crystal & space group & theory & mean atomic volume [Å^3/atom] & observed \\
\hline
tetragonal LiCuB2Se4 & I-4 & r²SCANh & 17 & - \\
gamma-CoV2O6 & P-1 & r²SCAN+U & 11 & volume = 11.04 Å³/atom (diffraction) \\
trigonal Cr2ReO6 & P-31m & r2SCAN & 10 & Cr2ReO6 (P42/mnm): volume = 10.22 Å³/atom (diffraction) \\
monoclinic Lu3GaO6 & P2_1/c & r2SCAN & 12 & - \\
tetragonal cadmium fluoride (CdF2) & I4_1/amd & r²SCAN+D4 & 17 & CdF2 (Fm-3m): volume = 13.03 Å³/atom (diffraction) \\
orthorhombic Ca3Zn5Ge & Ima2 & r2SCAN & 21 & - \\
rhombohedral rubidium orthoborate (Rb3BO3) & R-3c & PBE & 25 & - \\
tetragonal SrTb2Mg2 & I4/mmm & PBE & 32 & - \\
cubic Cs2CdTcCl6 & Fm-3m & r²SCAN+rVV10 & 29 & - \\
orthorhombic KBi2CuS4 & Cmc2_1 & PBE & 26 & volume = 24.71 Å³/atom (diffraction) \\
rhombohedral tellurium trioxide (TeO3) & R-3 & PBE & 17 & TeO3 (R-3c): volume = 11.27 Å³/atom (diffraction) \\
tetragonal BaAuP & I4_1md & PBE & 26 & - \\
triclinic LiMg(SO4)F & P-1 & HSE06 & 11 & - \\
cubic La3PbN & Pm-3m & PBE & 27 & - \\
MnMoO4 & I-4 & r²SCAN+U+rVV10 & 27 & MnMoO4 (C2/m): volume = 14.23 Å³/atom (diffraction) \\
cubic Ti2CoBe & Fm-3m & PBE & 13 & - \\
cubic AlHTe & P2_13 & r2SCAN & 24 & - \\
orthorhombic GdHgSb2 & C222_1 & r2SCAN & 27 & - \\
cubic KYPdSn & F-43m & r2SCAN & 23 & - \\
monoclinic strontium hexafluorozirconate (SrZrF6) & P2_1/m & r2SCAN & 13 & - \\
Co3V3O8 & R-3m & r2SCAN & 10 & - \\
orthorhombic Li7N2Cl & Cmmm & r²SCANh & 12 & - \\
hexagonal LiErS2 & P6_3mc & r2SCAN & 20 & - \\
rhombohedral Na3La5Sb6 & R3 & r²SCAN+rVV10 & 32 & - \\